Task: estimate the rVV10 result for a Zr-for-W substitution (site 2 of 3) in trigonal W$_{3}$MoCrN$_{5}$ in P3m1 (1 in 12).
Answer: density of states within about 0.4 eV of the Fermi level 0.634 states/eV per atom

Task: estimate the HSE result for a Zr-for-Ti substitution (14-fold site) in trigonal ordered Hf$_{0.5}$Ti$_{1.5}$Al in P-3m1 (11.1% Zr).
Answer: density of states within about 0.4 eV of the Fermi level 0.696 states/eV per atom

Task: estimate the r²SCAN result for a neutral Co-site vacancy (site 4 of 4) in rhombohedral Mn$_{4}$Co$_{8}$GaSi$_{3}$ in R-3m (48-atom cell).
Answer: density of states within about 0.4 eV of the Fermi level 0.460 states/eV per atom, spin polarisation near the Fermi level 46.93 %, net spin moment of the cell 54.41 μB and largest spin moment on one atom 3.237 μB

Task: estimate the DD-RSH-CAM result for Zn substituting for Cd (4-fold site) in Cd2OS in Pnma (1 in 16).
Answer: theoretical widest gap near the Fermi level 1.600 eV and theoretical gap between filled and empty levels 1.600 eV

Q: What does HSE give for the (11-20) facet of trigonal La$_{6}$Co$_{2}$Pd in P-31m (3.5 Å film) (remark: doubtful: it includes the strain energy of another functional's geometry)?
A: The surface energy is 0.82 J/m2.

Task: estimate the LAK result for a W-for-Hf substitution (next to 2 C and 1 N) in orthorhombic Hf$_{4}$CN in Cmmm (1 in 16) (remark: doubtful: it includes the strain energy of another functional's geometry).
Answer: substitution energy 1.21 eV

Task: estimate the PBEsol+DMFT result for a neutral B-on-C antisite in LaCoBC in P4/nmm (32-atom cell).
Answer: largest lasting moment of a d shell in the paramagnet 0.402 μB and largest instantaneous moment of a d shell 1.475 μB

Task: estimate the optB86b-vdW result for Sn substituting for As in KAs4O6Br in P6/mmm (1 in 12).
Answer: net spin moment of the cell 1 μB and largest spin moment on one atom 0.360 μB

Q: What does GGA-PBEsol give for orthorhombic Sc$_{6}$ZnAl$_{5}$ in Cmmm?
A: The energy of formation is -0.46 eV/atom.

Q: What does DD-RSH-CAM give for an As-for-O substitution (4-fold site) in orthorhombic Sr$_{2}$SnO$_{4}$ in Cmce (1 in 16) (remark: doubtful: a hybrid seldom loses a moment, so this one has probably kept a false state from its start)?
A: The theoretical widest gap near the Fermi level is 1.947 eV, the theoretical gap between filled and empty levels is 0.000 eV, the net spin moment of the cell is 0.000 μB and the largest spin moment on one atom is 0.000 μB.
In the lab, undoped Sr2SnO4 (Cmce) shows an optical gap of 4.6 eV (roughly, at an unstated temperature, by optical absorption).

Task: estimate the r²SCAN result for orthorhombic Mn$_{8}$FeCoPt$_{6}$ in Fmmm (remark: not the ground state; doubtful: it includes the strain energy of another functional's geometry).
Answer: energy of mixing from Mn4FePt3 and Mn4CoPt3 in the Pmmm structure -1.850 meV/atom

Task: estimate the WC result for the (100) surface of FeCo5Ni2 in I4/mmm (6.9 Å film) (remark: doubtful: it includes the strain energy of another functional's geometry).
Answer: surface energy 3.17 J/m2